Simulation summary

Formula, Space group, Method, Result, lab value
"3C-SiC:NV⁻ (C cap, Ge side, Sn back, strain (−2, +2, +2)%)", -, r2SCAN hyperfine tensor, b(¹³C) at C1 20.9 MHz, -
Cu3I2Cl, Pnnm, r2SCAN+rVV10, average volume per atom 23.2 A^3/atom, -
tetragonal BaMgSi, "P4/nmm, tetragonal", r2SCAN, average volume per atom 28.3 A^3/atom, volume 27.88 Å³/atom (diffraction)
CdBeO2, Pna21, r2SCAN+rVV10, average volume per atom 10.4 A^3/atom, -
"InP, doped with 10^17.05 cm⁻³ Zn, grown at 800 °C with anion share 0.7", -, VASP (PBEsol with hybrid band edges), log10 hole carrier concentration (cm-3) 17.03; base-10 logarithm of the equilibrium solubility in cm⁻³ 18.42; chemical-potential supersaturation -0.543 eV, -
Ba2CuO2Br, R-3m, HSE06, calculated Eg^dir 3.82 eV, -
monoclinic Rb2Cu9S6, "Pm, monoclinic", r2SCAN, density 4.90 g cm⁻³; energy above the lowest-energy combination of other phases 23 meV per atom; atomisation energy per atom 3.68 eV per atom; N(EF) 0.20 per eV per atom, -
tetragonal Gd5Pt2Sb, "I4/mcm, tetragonal", r2SCAN, average volume per atom 26.6 A^3/atom, -
"niobium-doped WS2 containing 5 mol% MoS2, with a dopant concentration of 10^20.46 cm⁻³, grown at 1000 °C and anion share 0.7", -, VASP (PBEsol), log10 hole carrier concentration (cm-3) 20.46; chemical-potential supersaturation -0.252 eV, -
orthorhombic Cs2MoO4, -, r2SCAN, calculated energy band gap 5.09 eV, -
cubic ZnAl3, "Pm-3m, cubic", r2SCAN, average volume per atom 15.7 A^3/atom, -
MnP-type RuP, -, PBE, calculated energy band gap 0.00 eV, -